| compound | symmetry | system | method | remark | result | experimental value |
|---|---|---|---|---|---|---|
| GeS (germanium monosulfide) | Pm | - | r2SCAN+rVV10 | - | average volume per atom 21 Å^3/atom | GeS (Pnma): volume 20.54 Å³/atom (diffraction) |
| Er3Ru2GaGe2 | Cmcm | (010) surface | RPBE | on (010), nearest to Ga | DFT-RPBE N2 dissociation barrier starting from the gas-phase molecule 0.11 eV; ΔE‡(N2* dissociation, RPBE) 0.93 eV; transition-state energy ETS for dissociative adsorption of N2 with the RPBE functional 0.11 eV | - |